DFT results

At the PBEsol on HSE06 bands with spin–orbit coupling level, CdSe2Zn (space group P-4m2) (-2% biaxial strain parallel to (001)) shows an electron mobility at 300 K (mean over directions) of 751.4 cm²/(V s), an electron mobility at 300 K (in the strained plane, on average) of 751.5 cm²/(V s), an electron mobility at 300 K (normal to the strained plane) of 751.1 cm²/(V s), a hole mobility at 300 K (mean over directions) of 89.01 cm²/(V s), a hole mobility at 300 K (in the strained plane, on average) of 101.5 cm²/(V s) and a hole mobility at 300 K (normal to the strained plane) of 63.96 cm²/(V s).
At the PBEsol on HSE06 bands with spin–orbit coupling level, LiZnP (space group F-43m) (at 3 GPa) shows an electron mobility at 300 K (mean over directions) of 272.8 cm²/(V s) and a hole mobility at 300 K (mean over directions) of 164.6 cm²/(V s). Experiment gives LiZnP (F-43m) at ambient pressure an electron mobility of 5.7 cm²/(V s) and a hole mobility of 25 cm²/(V s) (295 K, Hall mobility, van der Pauw Hall effect).
According to PBEsol on HSE06 bands with spin–orbit coupling, InAlSb2 (space group P-4m2) (-1% biaxial strain in the (001) plane) has an electron mobility at 300 K (mean over directions) of 4460 cm²/(V s), an electron mobility at 300 K (in the strained plane, on average) of 4395 cm²/(V s), an electron mobility at 300 K (normal to the strained plane) of 4589 cm²/(V s), a hole mobility at 300 K (mean over directions) of 966.2 cm²/(V s), a hole mobility at 300 K (in the strained plane, on average) of 1098 cm²/(V s) and a hole mobility at 300 K (normal to the strained plane) of 702.1 cm²/(V s). In experiments on In0.5Al0.5Sb (alloy, F-43m), the hole mobility is 80 cm²/(V s) (298 K, p-type).
According to PBEsol on HSE06 bands with spin–orbit coupling, HSbSr (space group R3m) has an electron mobility at 300 K (mean over directions) of 77.34 cm²/(V s), an electron mobility at 300 K (in the basal plane) of 71.08 cm²/(V s), an electron mobility at 300 K (along c) of 89.87 cm²/(V s), a hole mobility at 300 K (mean over directions) of 217.1 cm²/(V s), a hole mobility at 300 K (in the basal plane) of 249.2 cm²/(V s) and a hole mobility at 300 K (along c) of 153.0 cm²/(V s).
According to PBEsol on HSE06 bands with spin–orbit coupling, AuBa2Sb (space group R-3m) has an electron mobility at 300 K (mean over directions) of 316.4 cm²/(V s) and a hole mobility at 300 K (mean over directions) of 123.5 cm²/(V s).
According to PBEsol on HSE06 bands with spin–orbit coupling, AlN4Sc3 (space group I4/mmm) (-1% biaxial strain parallel to (001)) has an electron mobility at 300 K (mean over directions) of 267.1 cm²/(V s), an electron mobility at 300 K (in the strained plane, on average) of 279.7 cm²/(V s), an electron mobility at 300 K (normal to the strained plane) of 241.9 cm²/(V s), a hole mobility at 300 K (mean over directions) of 173.8 cm²/(V s), a hole mobility at 300 K (in the strained plane, on average) of 198.3 cm²/(V s) and a hole mobility at 300 K (normal to the strained plane) of 124.9 cm²/(V s).
According to PBEsol on HSE06 bands with spin–orbit coupling, GaN2Y (space group P-4m2) (uniaxial [100] strain of +1%) has an electron mobility at 300 K (mean over directions) of 663.9 cm²/(V s), an electron mobility at 300 K (along the stress) of 695.7 cm²/(V s), an electron mobility at 300 K (across the stress, on average) of 648.0 cm²/(V s), a hole mobility at 300 K (mean over directions) of 41.63 cm²/(V s), a hole mobility at 300 K (along the stress) of 32.01 cm²/(V s) and a hole mobility at 300 K (across the stress, on average) of 46.44 cm²/(V s).
At the PBEsol on HSE06 bands with spin–orbit coupling level, Mg3O4Zn (space group R-3m) (uniaxial [0001] strain of -1.5%) shows an electron mobility at 300 K (mean over directions) of 198.6 cm²/(V s), an electron mobility at 300 K (along the stress) of 203.0 cm²/(V s) and an electron mobility at 300 K (across the stress, on average) of 196.4 cm²/(V s).
At the PBEsol on HSE06 bands with spin–orbit coupling level, Ge2STe (space group Cm) shows an electron mobility at 300 K (mean over directions) of 351.5 cm²/(V s), an electron mobility at 300 K (in the strained plane, on average) of 308.9 cm²/(V s) and an electron mobility at 300 K (normal to the strained plane) of 436.8 cm²/(V s).
At the PBEsol on HSE06 bands with spin–orbit coupling level, BeKSb (space group P-6m2) (remark: doubtful) shows an electron mobility at 300 K (mean over directions) of 89.88 cm²/(V s), an electron mobility at 300 K (in the basal plane) of 103.5 cm²/(V s), an electron mobility at 300 K (along c) of 62.59 cm²/(V s), a hole mobility at 300 K (mean over directions) of 108.0 cm²/(V s), a hole mobility at 300 K (in the basal plane) of 157.4 cm²/(V s) and a hole mobility at 300 K (along c) of 9.289 cm²/(V s).
According to PBEsol on HSE06 bands with spin–orbit coupling, zinc-blende CdS (uniaxial [111] strain of -0.75%) has an electron mobility at 300 K (mean over directions) of 419.3 cm²/(V s), an electron mobility at 300 K (along the stress) of 413.7 cm²/(V s), an electron mobility at 300 K (across the stress, on average) of 422.1 cm²/(V s), a hole mobility at 300 K (mean over directions) of 32.76 cm²/(V s), a hole mobility at 300 K (along the stress) of 50.76 cm²/(V s) and a hole mobility at 300 K (across the stress, on average) of 23.76 cm²/(V s). As measured, unstrained CdS (sphalerite, F-43m) has an electron mobility of 20 cm²/(V s). As measured, unstrained CdS (wurtzite, P63mc) has a hole mobility of 50 cm²/(V s) (300 K).
According to PBEsol on HSE06 bands with spin–orbit coupling, AgPSr2 (space group R-3m) has an electron mobility at 300 K (mean over directions) of 240.3 cm²/(V s), an electron mobility at 300 K (in the basal plane) of 252.8 cm²/(V s) and an electron mobility at 300 K (along c) of 215.5 cm²/(V s).